First-principles data

The (211) surface of A15 V3Pd [Pm-3n] was studied in DFT-r2SCAN, where its surface formation energy equals 2.45 J/m².

Within r2SCAN+rVV10, Tl3TaSe4 [I-43m] is found to have a cell volume per atom of 30.6 A^3/atom.

Within r2SCAN+rVV10, Sb<sub>2</sub>Sc<sub>5</sub> [C2/c] is found to have a D<sub>calc</sub> of 4.65 g/cm^3, an energy relative to competing phases of 125 meV atom⁻¹, a cohesive energy of 4.47 eV/atom and a density of states at the Fermi level of 0.65 per eV per atom.

Within DFT-r2SCAN, a neutral Ta monovacancy in RuSiTa [Ima2] (Ta-rich) is found to have an energy of formation of 1.25 eV.

CuGaS<sub>4</sub>Sn [I-4] was studied in r2SCAN+rVV10, where its cell volume per atom equals 21.5 A^3/atom.

GeSnTe<sub>3</sub> [P-31m] was studied in DFT-r2SCAN, where its cell volume per atom equals 33.4 A^3/atom.

CrHgO<sub>4</sub> [Cmcm] was studied in DFT-r2SCAN, where its cell volume per atom equals 15.0 A^3/atom.

Within DFT-r2SCAN, the (11-1) surface plane of Ir<sub>2</sub>O<sub>12</sub>Y<sub>5</sub> [C2/m] is found to have a surface formation energy of 1.29 J/m².

LaSm3O6 [Cm] was studied in DFT-r2SCAN, where its D<sub>calc</sub> equals 7.37 g/cm^3 and its energy relative to competing phases equals 23 meV atom⁻¹.

A neutral Cr monovacancy in CrGeO<sub>4</sub> [I4<sub>1</sub>md] was studied in r2SCAN+U, where its total magnetic moment difference (cell with one vacancy minus perfect cell) equals -6 Bohr magnetons.

Within r2SCAN+rVV10, the (110) surface plane of CsDyO<sub>8</sub>W<sub>2</sub> [C2/c] (remark: 4f levels left out) is found to have a semilocal IP of 6.11 eV and a CBM depth below vacuum (semi-local functional) of 2.24 eV.

Within DFT-HSE06, CuKS<sub>3</sub>Zr [Cmcm] is found to have a theoretical VBM–CBM gap of 1.54 eV. As measured, it has an optical gap of 1.4 eV (at an unstated temperature, by diffuse reflectance, on a powder).

GeMg<sub>2</sub>P<sub>4</sub>Sn [I-4] (element: Ge) was studied in r2SCAN, initial state alone, where its mean Ge 3d5/2 core-electron binding energy (CEBE) neglecting final-state effects equals 29.14 eV and its span of 3d5/2 core-level energies over all germanium sites without final-state effects equals 0.00 eV.

Within r2SCAN+rVV10, Ag<sub>16</sub>S<sub>16</sub>Sn<sub>7</sub>Te<sub>8</sub>W [Fmm2] is found to have a net spin moment of 0.00 μ_B/atom.

Li<sub>3</sub>MgPd<sub>2</sub> [Pmm2] was studied in r2SCAN+rVV10, where its elastic shear modulus equals 21 GPa and its elastic modulus equals 55 GPa.

The (130) surface plane of K<sub>2</sub>N<sub>2</sub>Si [Ibam] was studied in DFT-r2SCAN, where its surface formation energy equals 0.36 J/m².